We ran DFT (PBE) on the yttrium scandium aluminum nitride YScAlN3 [Imm2] and found that its volume is 12 Å3/atom.
We ran DFT-LDA on the magnesium cadmium oxide Mg2CdO3 [P-3m1] and found that its volume is 10 Å3/atom.
When Au (gold) [Im-3m] is calculated with SevenNet-l3i5 (machine-learned potential), the volume is 18 Å3/atom. Experiment gives Au (Fm-3m) a volume of 16.88 Å³/atom (293 K, diffraction).
When Al8As3PSb4 [I-4m2] is calculated with PET-MAD-S 1.6 (machine-learned potential), the volume is 26 Å3/atom.
We ran SevenNet-0 (machine-learned potential) on Pb2GeSi3C3Sn3 [Cm] and found that its volume is 22 Å3/atom.
We ran DFT (PBEsol) on Sc3AlO6 [R3] and found that its volume is 11 Å3/atom.
When the tungsten molybdenum silicide WMoSi4 [P2_1/m] is calculated with PET-OMat-S (machine-learned potential), the volume is 14 Å3/atom.
We ran r2SCAN meta-GGA on PdAuPb4 intermetallic [I422] and found that its volume is 25 Å3/atom.